DFT results

Q: What does GGA-PBEsol give for the Al2CS(11-20) surface (space group R3m) (3.5 Å thick layer) (remark: doubtful: it includes the strain energy of another functional's geometry)?
A: The E_surf is 0.78 J m⁻².

Q: What does LDA+SOC give for a sheet of 3R-WS2 (space group R3m) (3 layers)?
A: The computed energy gap is 0.93 eV.
Experiment gives WS2 (R3m) an optical gap of 2.0 eV (nanostructure, 1 layer, 295 K, photoluminescence).

Q: What does GGA-PBEsol give for the Ti2Mo3(100) surface (space group C2/m) (6.3 Å thick layer)?
A: The density of electronic states g(E) within roughly 0.2 eV on either side of the Fermi level is 1.278 states/eV per atom.

Task: estimate the PBE+D3(BJ) result for the (100) surface of orthorhombic Bi2Se3 (space group Pnma) (11.7 Å film) (remark: doubtful: it includes the strain energy of another functional's geometry).
Answer: E_surf 0.29 J m⁻²

Task: estimate the LDA result for Al13Ge2P12As3 (space group P1) (dopants far apart).
Answer: computed widest gap in the density of states around E_F 0.882 eV and computed electronic gap between occupied and empty levels 0.000 eV

Q: What does GGA-PBE give for TaVNb2O10 (space group P1)?
A: The ρ_calc is 4.962 g/cc, the average nearest-neighbor distance is 1.815 angstrom, the unit-cell parameter a is 5.514 angstrom, the unit-cell edge length b is 5.515 angstrom, the c-axis lattice parameter is 6.640 angstrom and the mean nearest-neighbour (NN) distance of tantalum for a coordination number of 6 is 2.045 angstrom.

Task: estimate the GGA-PBEsol result for Nb_Mo in WMoO6 (space group P4cc) (site fraction 1/4).
Answer: c-axis lattice parameter 7.977 angstrom and average distance from the dopant site to its 5 nearest neighbors 1.919 angstrom

Task: estimate the GGA-PBE result for PdNi6AgIn4 (space group Pmm2).
Answer: density of electronic states g(E) within roughly 0.4 eV on either side of the Fermi level 0.745 states/eV per atom